Computed values

Crystal  Space group  Functional  Result  measured
Y2MgInN  P4/mmm, #123  r2SCAN meta-GGA  bulk modulus B 89 GPa  -
VCr2B2  P4/mbm, #127  r2SCAN meta-GGA  interband ε2 at 3 eV 20; interband ε2 at 5 eV 14  -
2H-MoSe2  P63/mmc  r2SCAN+rVV10 shifted to the HSE06 gap  refractive index in the long-wavelength limit 3.58; electronic part of the relative permittivity (εel) 12.8; optical constant n at 589 nm 4.31; optical birefringence (λ → ∞) 0.778; birefringence value (Δn) at λ = 589 nm 1.334; optical absorption edge at 1 μm⁻¹ (direct transitions only) 1.87 eV  refractive index = 3.26 (2H, at 400 nm, Kramers-Kronig reflectivity), electronic permittivity = 17.1 (2H, in the basal plane, infrared reflectivity), size of the birefringence = 1.44 (layered, uniaxial, at 1550 nm, optically negative, spectroscopic ellipsometry)
MoFe4Ru  F-43m, #216  r2SCAN meta-GGA  bulk modulus B 196 GPa  -
Mg2PdIn  P4/mmm, #123  r2SCAN meta-GGA  interband ε2 at 3 eV 10; interband ε2 at 5 eV 3.0  -
Ca3Fe4V6O24  P-1, #2  r2SCAN+U  electron mass 4° off the [111] direction 9.9 m₀; electron effective mass at 13° from the a axis 20 m₀  -
BiSc4TeSe2  P2/m, #10  r2SCAN meta-GGA  mean atomic volume 23 Å³ per atom  -
SrYAgTe2S  Cmcm, #63  r2SCAN+rVV10 shifted to the HSE06 gap  refractive index in the long-wavelength limit 2.74; electronic part of the relative permittivity (εel) 7.52; optical constant n at 589 nm 3.14; optical birefringence (λ → ∞) 0.114; birefringence value (Δn) at λ = 589 nm 0.345; optical absorption edge at 1 μm⁻¹ (direct transitions only) 2.14 eV  -
C16H14F2O3S  P1, #1  r2SCAN+rVV10  C 2p orbital occupancy per atom 2.7; barycentre of the filled part of the C 2p band referenced to the valence band edge Ev -5.06 eV; H 1s orbital occupancy per atom 0.7; barycentre of the filled part of the H 1s band referenced to the valence band edge Ev -5.52 eV; O 2p orbital occupancy per atom 4.5; barycentre of the filled part of the O 2p band referenced to the valence band edge Ev -3.23 eV  -
Ag2AuSnSe4  I-42m, #121  r2SCAN+rVV10  Vzz(Ag) -2.56 ×10²¹ V/m²; (Vxx − Vyy)/Vzz at the Ag site 0.00; Vzz(Sn) -0.17 ×10²¹ V/m²; (Vxx − Vyy)/Vzz at the Sn site 0.00; Vzz(Se) 22.7 ×10²¹ V/m²; (Vxx − Vyy)/Vzz at the Se site 0.50  -
HfTiPd4Zn2  P4/mmm, #123  r2SCAN meta-GGA  Hf 5d orbital occupancy per atom 3.0; Hf 5d-band center vs. EF (occupied states) -3.13 eV; Ti 3d orbital occupancy per atom 2.8; Ti 3d-band center vs. EF (occupied states) -2.24 eV; Pd 4d orbital occupancy per atom 9.3; Pd 4d-band center vs. EF (occupied states) -3.75 eV  -
Y3Co2Cu  P4/mmm, #123  r2SCAN meta-GGA  bare plasma frequency ωpl 3.21 eV; root-mean-square Fermi velocity 3.92 ×10⁵ m/s; bulk resistivity × electron mean free path 19.9 ×10⁻¹⁶ Ω m²; lowest free-carrier plasma energy 2.25 eV; largest intraband plasma frequency 3.60 eV; ρλ product along the best axis 15.9 ×10⁻¹⁶ Ω m²  -
Sc6FeBi2  P-62m, #189  r2SCAN meta-GGA  average partial charge on scandium by Bader partitioning 1.26 e; average partial charge on iron by Bader partitioning -3.45 e; average partial charge on bismuth by Bader partitioning -2.06 e  -
AgMnZrS4  Imma, #74  r2SCAN meta-GGA  Vzz(Ag) 2.85 ×10²¹ V/m²; (Vxx − Vyy)/Vzz at the Ag site 0.79; Vzz(Mn) -1.26 ×10²¹ V/m²; (Vxx − Vyy)/Vzz at the Mn site 0.09; size of the Mn NMR quadrupolar coupling CQ 10.0 MHz; Mn NQR frequency ν_NQR (highest line) 3.00 MHz  -
Au2InGe  Pmmn, #59  r2SCAN meta-GGA  elastic stiffness constant C11 110 GPa; elastic stiffness constant C12 71.1 GPa; elastic stiffness constant C13 89.3 GPa; elastic stiffness constant C22 160 GPa; elastic stiffness constant C23 72.7 GPa; elastic stiffness constant C33 110 GPa  -
Na2PbTcF8  P2/m, #10  r2SCAN meta-GGA  net magnetization 0.0 μB/atom  -